Simulation summary

| formula | symmetry | case | measured | functional | result |
|---|---|---|---|---|---|
| BaGeTeO6 | P312 | - | - | DD-r²SCANH with spin-orbit coupling | calculated band gap 6.77 eV |
| InAsSe | Pnma | - | - | r²SCAN+rVV10 | formation enthalpy -0.41 eV/atom |
| Ge2S3 | C2 | temperature: 300, mass of: S, mass: 127.6 | - | Boltzmann equation in r²SCAN+D4, with S's mass set to 127.6 | wave-like tunneling fraction of the lattice thermal conductivity at room temperature from the Boltzmann transport equation in r2SCAN with the mass of one element altered 5.00 %; r2SCAN BTE 4ph share of heat-carrying phonon scattering at room temperature with mass substitution on one element 22.0 %; mean free path Λ50 at which the normalized cumulative κ_lat reaches 0.5 (r²SCAN BTE, one element's mass modified, T = 300 K) 46.6 nm; κL along a at room temperature (BTE, r2SCAN, one element's mass modified) 1.45 W/m·K; phonon thermal conductivity along the b axis at room temperature from r²SCAN Boltzmann transport calculations with the mass of one atomic species modified 1.69 W/m·K; lattice thermal conductivity along the c axis at room temperature (BTE, r2SCAN, one element's mass modified) 0.67 W/m·K |
| BiBaSe3 | P2_12_12_1 | - | volume 30.14 Å³/atom (diffraction) | r²SCAN | volume 31.2 Å3/atom |
| MnAg2SiSe4(110) surface | Pc | - | - | r²SCAN | surface energy 0.25 J m⁻² |
| PbCl2-type BaBrCl | Pnma | - | - | a model fitted to full electron-phonon transport (PBEsol, on bands fitted to HSE06's) | peak directionally averaged thermoelectric power factor for electrons, predicted by a model fit to full matrix elements 1.4 μW/(cm K²) |
| monazite-type ThSiO4 | - | - | - | r²SCAN+rVV10 | bulk elastic modulus 169 GPa |
| AuBe2 | Fd-3m | - | - | r²SCAN | D_calc 10.86 g/cm3; energy relative to competing phases 9 meV per atom; cohesive energy 3.79 eV/atom; density of states at the Fermi energy 0.12 per eV per atom |